cubic perovskite LiBaF₃ | HSE | static dielectric constant: 16.2 [expt.: static permittivity = 11.71 (cubic)]
ZnAl2O4 spinel (space group Fd-3m) | RPBE | static dielectric constant: 9.9 [expt.: static permittivity = 8.6 (microwave dielectric measurement)]